Simulation summary

Y4Se3S (Pm-3m) by PET-OMAD-S (machine-learned potential) => atomic volume 22.3 Å³ per atom
K3BiSe4 (Cmmm) by DFT (PBEsol) => atomic volume 30.4 Å³ per atom
Ta (Im-3m) by DFT (r2SCAN) => atomic volume 18.1 Å³ per atom [experiment: volume = 18.01 Å³/atom (diffraction)]
NiAs-type scandium monotelluride by OFR2 => atomic volume 25.0 Å³ per atom
Ga5PAsSb3 (R3m), +1% strain applied along the [11-20] axis by DFT (r2SCAN) => atomic volume 26.0 Å³ per atom
Y2ZnAl6 (C2/m) by DFT (PBEsol) (remark: doubtful: it relaxed to a cell whose proportions differ from the given one's by over 8%) => atomic volume 18.8 Å³ per atom
Ra4Sr2Se3S3 (C2) by PET-MAD-S 1.6+D3(BJ) (machine-learned potential) => atomic volume 34.3 Å³ per atom
VCo3Al2 (P4/mmm), +1.2% strain applied along the [001] axis by HISS (remark: doubtful) => atomic volume 12.3 Å³ per atom